Calculated properties

crystal & symmetry & case & experiment & method & result \\
\hline
6H-silicon carbide & - & initially P63mc, polymorph 2 & - & Tersoff (force field) & energy relative to the R3m structure 0.00 meV/atom \\
Ba$_2$CuO$_7$Si$_2$ & P-42$_1$m & - & volume 15.19 Å³/atom (diffraction) & PBEsol & volume 15.1 Å³/atom \\
Co2ZrSi2 & I4/mmm & - & - & MACE-MPA-0 (machine-learned potential) & volume 13.6 Å³/atom \\
BrH$_2$La & R-3m & [11-20]–[0001] shear strain: +2.25% & - & revM06 & computed band gap 4.98 eV \\